## FeAl (P4/mmm), double counting: fixed, kelvin: 600
r2SCAN+DMFT at 600 K with a fixed double counting, paramagnetic results
paramagnet's gap by DMFT: 0.0 eV
measured: FeAl (Pm-3m): band gap 0 eV (metallic, no gap)

## CaTi2NbIn2 (P4/mmm), double counting: fixed, kelvin: 600
r2SCAN+DMFT at 600 K with a fixed double counting, paramagnetic results
paramagnet's gap by DMFT: 0.0 eV
mass enhancement by DMFT: 1.13

## CaCu3V4O12 (R-3), double counting: fixed, kelvin: 600
r2SCAN+DMFT at 600 K with a fixed double counting, paramagnetic results
paramagnet's gap by DMFT: 0.0 eV
paramagnet's largest lasting local moment along one axis by DMFT: 0.40 μB
largest instantaneous local moment along one axis by DMFT: 1.59 μB